Calculated properties

Crystal, Symmetry, System, Functional, Magnetic moment per atom [Bohr magnetons per atom], lab value
lithium niobate-type ferrous titanate, -, -, DFT (PBE), 0.0, -
L12 FeNi3, -, -, optB88-vdW, 1.2, "saturation moment per atom 1.2 μB (Cu3Au type, 0 K, ordered state)"
Bi2RuFeO6, C2/m, at a pressure of 4.5 GPa, HSE03, 0.6, -
Eu3GaO, Pm-3m, -, r2SCAN+rVV10, 4.2, -
CoPt2Ni, P3m1, "+3% (0001) biaxial strain, out-of-plane dimension fixed", DFT-LDA, 0.8, -
MoReTe4, P-6m2, -, WC, 0.1, -
FeNbAs2Cl2, P-6m2, (0001)-plane biaxial strain: +2%, DFT (PBE), 0.1, -
MnTiO3, R3c, +1.5% biaxial strain in the (0001) plane, r2SCAN meta-GGA, 0.0, -
CuMnO2, P-1, (100)-plane biaxial strain: -1.2%, vdW-DF-cx, 0.0, -
Fe2Co3, I4/mmm, -, DFT (PBE), 2.0, -
Fe3Co, Pm-3m, -, AM05, 2.4, "Fe0.75Co0.25 (alloy, Im-3m): saturation moment per atom 2.45 μB (magnetization)"
H12CrAs4Cl2I, C2/m, -, LAK, 0.1, -
TlFeO3, R-3c, ferromagnetically ordered, LAK, 1.0, -
Mn3SbBi, R-3m, -, DFT (PBE), 1.8, -
Mn3CoNi8, P4/mmm, -, DFT-LDA, 0.9, -
FeNiSn2, P6/mmm, -, DFT (PBE), 0.4, -